silicon carbide in No. 160, at 9 GPa; DFT-PBEsol; calculated energy gap: 0.00 eV [observed: SiC (4H, P63mc) at ambient pressure: band gap 3.23 eV (indirect)]
MoSSe in No. 156; HSEsol; calculated energy gap: 0.00 eV [observed: MoSSe (Janus 1H monolayer, P3m1): optical gap 1.75 eV (monolayer, 77 K, photoluminescence)]